compound, symmetry, case, functional, result, measured
C16H8N2, P-1, at 3 GPa, HSE06+D3, calculated direct band gap 1.953 eV; directionally averaged hole effective mass (harmonic mean) 1.928 m₀, -
Pb2CdSnSe4, R3m, -, r2SCANh, calculated direct band gap 0.862 eV, -
Cu2CrSe4, P-42m, -, M06-SX, calculated direct band gap 1.129 eV, -
PbGeSeO6, P312, -0.75% uniaxial strain along [0001], DFT-PBEsol, calculated direct band gap 1.945 eV, -
ordered BaCl1.5Br0.5, P-3m1, -, DFT-PBEsol, calculated direct band gap 3.512 eV, -
C6H6N2OSe2, P2_1, on the lattice of C6H6N2OS2, HSE06+D3(BJ), calculated direct band gap 1.902 eV; directionally averaged hole effective mass (harmonic mean) 1.870 m₀, -
LiH2I, P2_1/m, -, revPBE0, calculated direct band gap 6.729 eV, -
Ba2UP2O10, C2/m, -, DFT-HSE06, calculated direct band gap 4.380 eV, -
Cs2H2SSe, P-1, at 1.5 GPa, DFT-r2SCAN, calculated direct band gap 3.292 eV, -
SrGaBO4, Pnma, -, B3LYP, calculated direct band gap 5.879 eV, -
Pb7SnSe8, Fm-3m, +0.5% biaxial strain in the (001) plane, DFT-HSE06, calculated direct band gap 0.391 eV; energy relative to the unstrained structure 0.566 meV/atom; average in-plane stress (σ_xx + σ_yy)/2 (tensile > 0) 0.659 GPa, -
ordered GeSe0.75Te0.25, Pm, "+1.6% uniaxial strain along [010], other dimensions held", rev-vdW-DF2, calculated direct band gap 0.575 eV, -
CaIn2SiO6, Cc, "-3.6% biaxial strain in the (001) plane, other dimensions held", DFT-HSE06, calculated direct band gap 4.102 eV, -
SiGe2, C222_1, -, M11-L, calculated direct band gap 1.106 eV, -
monoclinic Cu2SiS3, -, +3% biaxial strain in the (001) plane, DFT-PBEsol, calculated direct band gap 1.047 eV, unstrained Cu2SiS3 (Cc): band gap 2.56 eV (powder)
SrCaSn4O10, P1, -, WC, calculated direct band gap 1.644 eV, -